First-principles data

In3B2PSb4 (R3m) by MACE-MPA-0 (machine-learned potential) -> elastic stiffness c44 8.09 GPa
ordered ReSe0.5Te1.5 (P21/m) by r2SCAN+D3(BJ) -> enthalpy of formation -0.08 eV atom⁻¹
GaAlBi2 (P3m1), on the lattice of GaAlSb2 by r2SCAN -> elastic stiffness c44 19.91 GPa, polycrystalline Poisson's ratio ν (Hill average) 0.330, vL (polycrystal) 3.704 km/s, speed of sound (shear waves, polycrystal) 1.864 km/s, Debye temperature derived from elastic moduli 202.2 K
rock-salt CrN (Fm-3m), -2% uniaxial strain along [111] by r2SCAN (remark: not the ground state; doubtful: the average over energy may be far from the value at the Fermi level itself, and can even change the other way) -> DOS within ~0.2 eV of EF 0.393 states/eV per atom
Ga2AlPAs2 (Pm), (001) in-plane biaxial strain of +2%, no out-of-plane cell relaxation by PBE -> calculated Eg 0.98 eV
ZrTi2MoN4 (R3m), +2.4% biaxial strain in the (10-10) plane by PBEsol -> DOS within ~0.2 eV of EF 0.466 states/eV per atom, strain-induced change in total energy 16.39 meV atom⁻¹, average in-plane stress (tensile positive) 11.18 GPa
L12 Pt3Pb (Pm-3m) by PBE -> mass per unit volume 18.68 g/cm3, nearest-neighbor distance averaged over all atoms 2.920 angstrom, cell length a 4.130 angstrom, average distance from the Pb site to its 12 nearest neighbors 2.920 angstrom [measured: a = 4.05 Å (AuCu3 I type (L1_2))]
wurtzite indium phosphide (P63mc), +2% [0001] uniaxial strain by GW (G0W0 from PBE) -> calculated Eg^dir 0.960 eV [measured: InP (P63mc): band gap 1.42 eV (nanostructure, 300 K, photoluminescence)]
ordered Ga0.75Al0.25N (Pm) by GLLB-SC -> directionally averaged hole effective mass (harmonic mean) 0.522 m₀
PbTiO2S (P4mm) by PW91 -> volume per atom 17.1 Å3/atom
WMoAgAl5 (P4/mmm), (100) biaxial strain, ε = +3.6% by PBEsol -> DOS within ~0.2 eV of EF 0.243 states/eV per atom
ordered Sn0.5Si0.5O2 (C2) by PBE (remark: doubtful) -> directionally averaged hole effective mass (harmonic mean) 4.977 m₀
perovskite lutetium chromite by PBE (remark: not the ground state) -> largest on-site spin moment 2.361 Bohr magnetons [measured: ordered moment 2.5 μB (orthorhombic perovskite, for Cr, neutron diffraction)]
Sn3Al (P4/mmm) by PBE (remark: doubtful: the cell's symmetry or starting geometry may have kept it from a lower structure) -> enthalpy of formation 0.13 eV atom⁻¹
monoclinic gallium(III) sulfide by HSE06@PBE -> calculated Eg 3.06 eV [measured: band gap 3.2 eV]
TlNbCGe (R3m) by PET-MAD-S 1.6 (machine-learned potential) -> frequency of the lowest Γ-point optical mode (negative values denote imaginary frequencies) -41.46 cm^-1
zinc germanium nitride (R3m), (0001) biaxial strain, ε = -1.6% by PET-MAD-S 1.6 (machine-learned potential) -> volume per atom 11.2 Å3/atom [measured: unstrained ZnGeN2 (Pna21): volume 11.40 Å³/atom (diffraction)]
ordered Si1.5Ge0.5C (Cm), (001) biaxial strain, ε = -0.75% by GFN1-xTB (tight binding) -> calculated Eg 0.47 eV
zincblende boron phosphide (F-43m) by r2SCAN+rVV10 -> directionally averaged hole effective mass (harmonic mean) 0.264 m₀
ordered K0.5Rb1.5NiO2 (Amm2), (001) biaxial strain, ε = -2.4% by WC (remark: doubtful: it includes the strain energy of another functional's geometry) -> strain-induced change in total energy -7.698 meV atom⁻¹
PbSrRu2O6 (P4mm) by PBE -> enthalpy of formation -1.32 eV atom⁻¹
Mg2CdPI2Cl (P4/mmm) by PBE -> bulk modulus K 42 GPa
Ga2AlP3 (I-4m2), (001) biaxial strain, ε = +0.75% by GFN1-xTB (tight binding) -> frequency of the lowest Γ-point optical mode (negative values denote imaginary frequencies) 87.92 cm^-1
cubic RbCdF3 (Pm-3m) by r2SCAN -> calculated Eg 3.96 eV